Computed values

crystal & symmetry & case & method & result & measured \\
\hline
Sr3SnTi2O9 & P4/mmm & - & GGA-PBE & minimum optical phonon frequency ω_min at the Γ point (imaginary modes negative) -186.4 cm-1 & - \\
LiH & Fm-3m & +0.8% uniaxial strain along [111] & PBEsol+D3(BJ) & minimum optical phonon frequency ω_min at the Γ point (imaginary modes negative) 692.1 cm-1; mean clamped-ion dielectric constant 4.855; mean long-wavelength refractive index 2.204; birefringence (ne − no) -0.001 & unstrained LiH (Fm-3m): electronic permittivity = 3.6 (low temperature), refractive index = 1.9847 (at 589.2 nm, 298 K, prism refraction) \\